Computed values

Experiment gives MgS (Fm-3m) a volume of 17.61 Å³/atom (diffraction). r2SCAN meta-GGA predicts that wurtzite MgS in P63mc has a mean atomic volume of 22.7 Å^3/atom.